Formula  Space group  Functional  Volume per atom [Å^3/atom]  measured
Ba2AgAsSe  P63/mmc  HSE06  31.3  -
Sr<sub>5</sub>V<sub>3</sub>O<sub>13</sub>  P-6, hexagonal  r²SCAN  15.6  -
PdSn3V16O48  P2  r²SCAN  14.5  -
Ge2TeS  P63mc  r²SCAN  25.9  -
Mn<sub>13</sub>Ge<sub>2</sub>I<sub>24</sub>  P-3, trigonal  r2SCANh  34.9  -
Pb<sub>19</sub>Ti<sub>6</sub>RuO<sub>14</sub>I<sub>36</sub>  P3, trigonal  r²SCAN  36.3  -
ThHf<sub>2</sub>O<sub>6</sub>  P-31m, trigonal  PBE0  14.1  -
Rb<sub>2</sub>AgFeF<sub>6</sub>  Fm-3m, cubic  r2SCAN+U  16.3  -
Hf<sub>3</sub>Os<sub>2</sub>AgBi  I4/mmm, tetragonal  r²SCAN  20.2  -
LaCrSi<sub>2</sub>  Cmcm, orthorhombic  r²SCAN  19.8  -
Pd<sub>6</sub>PtAu<sub>2</sub>Hg<sub>9</sub>  Cmmm, orthorhombic  r²SCAN  17.9  -
Sr<sub>2</sub>Pt  Pnma, orthorhombic  r²SCAN  38.5  -
AgCu<sub>2</sub>NbTe<sub>4</sub>  P-42m, tetragonal  r²SCAN  28.5  -
ZnSnF<sub>6</sub>  R-3, rhombohedral  r2SCAN+rVV10  12.7  volume 13.55 Å³/atom (diffraction)
Tl2VO4(AsO4)  Amm2  r2SCAN+rVV10  14.0  -
NaB<sub>4</sub>P<sub>5</sub>  P-4m2, tetragonal  r²SCAN  13.6  -